With DFT-PBEsol, we obtain for InGaSn2O6 (R3) a hole mass (harmonic mean over directions) of 1.856 m_e.
With HSE03, we obtain for Ba2FeNbO6 (P4/mmm) (remark: not the ground state) a largest spin moment on one atom of 4.220 μB.
With DFT-PBEsol, we obtain for TiPdZn2 (Fm-3m) a density of states within about 0.2 eV of the Fermi level of 0.502 states/eV per atom and a mean Fermi velocity of 3.147 10⁵ m/s.
With PBE0@PBE, we obtain for LaNbO4 (#115) a calculated smallest direct gap of 4.702 eV. In the lab, LaNbO4 (monoclinic fergusonite, C2/c) shows a band gap of 4.35 eV (powder, UV-vis diffuse reflectance).